DFT results

| compound | symmetry | theory | remark | formation energy [eV/atom] | experiment |
|---|---|---|---|---|---|
| HfSiO4 | P-6m2 | r2SCAN meta-GGA | - | -3.3 | HfSiO4 (I41/amd): formation enthalpy -2050 kJ/mol (powder, 298 K, drop solution calorimetry) |
| GaP | P-6m2 | DFT-LDA | - | 0.1 | GaP (sphalerite, F-43m): formation enthalpy -24.8 kcal/mol, or -0.538 eV/atom (298 K, from cell with red phosphorus, emf) |
| Ta4OSe7 | P3m1 | PBE+D3(BJ) | - | -0.9 | - |
| AlYLu2O6 | R32 | DFT-LDA | doubtful: it includes the strain energy of another functional's geometry | -3.5 | - |
| Fe<sub>4</sub>Ir<sub>2</sub>PtNi | C2/m | MACE-MPA-0 (machine-learned potential) | - | -0.1 | - |
| ScCr6AlGe5 | P-6m2 | DFT (PBE) | - | -0.2 | - |
| Ti<sub>2</sub>CrS<sub>2</sub>Se<sub>4</sub> | P3m1 | rev-vdW-DF2 | - | -1.0 | - |
| Hf4Al2CN | P-3m1 | DFT (PBE) | - | -0.9 | - |
| SnGe3Te4 | R3m | DFT (PBEsol) | - | -0.1 | - |
| Ir2PtNi | Pmmm | DFT-LDA | doubtful: it includes the strain energy of another functional's geometry | 0.1 | - |
| Sn<sub>3</sub>GeO<sub>8</sub> | Pmm2 | DFT (PBEsol) | doubtful: it includes the strain energy of another functional's geometry | -1.7 | - |
| Rb<sub>3</sub>PdFeO<sub>4</sub> | Cmcm | PBE+U | - | -1.4 | - |
| Zr<sub>2</sub>SnHfO<sub>8</sub> | I-42m | DFT (PBE) | - | -2.9 | - |
| Hf<sub>2</sub>Sn<sub>2</sub>S<sub>7</sub>Te | Cm | rev-vdW-DF2 | - | -1.0 | - |
| AuO2 | R-3m | MACE-MPA-0 (machine-learned potential) | doubtful: it includes the strain energy of another functional's geometry | 0.0 | - |
| barium lanthanum indate | I4mm | SevenNet-0 (machine-learned potential) | - | -2.5 | - |